DFT results

Within PBEsol, HfAu2Zn [Fm-3m] is found to have a volume per atom of 17.1 Å³/atom.
HfPd6In [P4/mmm] was studied in PET-OMat-S (machine-learned potential), where its lowest ω$_{opt}$(Γ) (< 0 if imaginary) equals 89.27 cm^-1.
Within PBEsol, Rh$_4$SbAs$_3$Se$_4$ [R3] is found to have a formation enthalpy of -0.59 eV per atom.
TlMgScI$_2$Br$_4$ [C2] was studied in PBEsol, where its formation enthalpy equals -1.47 eV per atom.
Sc$_3$Rh$_2$Pt [P4/mmm] was studied in PBEsol, where its intraband plasma frequency ω$_p$ (isotropic average) equals 5.315 eV, its free-carrier plasma energy in the ab plane equals 4.836 eV, its unscreened plasma frequency along c equals 6.162 eV, its ρ$_{0λ}$ averaged over transport directions equals 11.08 10⁻¹⁶ Ω m², its ρ$_{0λ}$ within the basal plane equals 12.95 10⁻¹⁶ Ω m² and its out-of-plane (c-axis) ρλ product equals 8.607 10⁻¹⁶ Ω m².
Within PBEsol, L21 TiCo$_2$Al (ε$_{biax}$ = +2.4% in the (001) plane) is found to have a volume per atom of 12.3 Å³/atom.
Within rSCAN, Cr3MnAl2 [P4mm] (on the lattice of Cr3MnGa2) is found to have a calculated electronic band gap of 0.00 eV.
Within LDA, SrIn$_5$ [P6/mmm] is found to have an electronic density of states near the Fermi level (within about 0.2 eV) of 0.468 states/eV per atom.
Sr$_2$AlNbO$_6$ [I4/m] (uniaxial strain ∥ [110]: -1.2%) was studied in BEEF-vdW (remark: doubtful), where its E(ε) − E(0) equals 1.336 meV/atom and its uniaxial tensile stress (negative in compression) equals -2.786 GPa.
MoPt2 [Immm] (+0.8% biaxial strain in the (100) plane) was studied in HSE06, where its electronic density of states near the Fermi level (within about 0.2 eV) equals 0.489 states/eV per atom, its ⟨v$_F$⟩ equals 6.490 10⁵ m/s, its E(ε) − E(0) equals 3.516 meV/atom and its average in-plane stress (tensile positive) equals 4.689 GPa.
Within vdW-DF3-opt2, BaInGeH [P3m1] is found to have a volume per atom of 23.5 Å³/atom.
K$_2$Be$_2$PAs [P$\bar{6}$m2] was studied in r²SCAN (remark: without LO-TO splitting), where its maximum zone-center phonon frequency (no LO-TO splitting) equals 581 cm^-1.
Within HSE06, black orthorhombic CsPbI$_3$ (ε$_{biax}$ = -0.5% in the (001) plane) is found to have a volume per atom of 47.2 Å³/atom. In experiments on unstrained CsPbI3 (Pnma), the volume is 44.39 Å³/atom (293 K, diffraction).
Within r²SCAN, CdHg$_5$S$_2$Se$_4$ [P1] is found to have a mass per unit volume of 7.335 g/cc, an average nearest-neighbor distance of 2.599 Å, a lattice constant a of 7.450 Å, a unit cell dimension b of 7.454 Å, a c-axis length of 7.461 Å and an avg. distance from Cd to its 4 NNs of 2.608 Å.
Within HSE06, TaWN2 [Pmc21] is found to have an electronic density of states near the Fermi level (within about 0.2 eV) of 0.475 states/eV per atom.
Within r²SCAN, In2LuAlS6 [R3] is found to have a calculated direct band gap of 2.083 eV.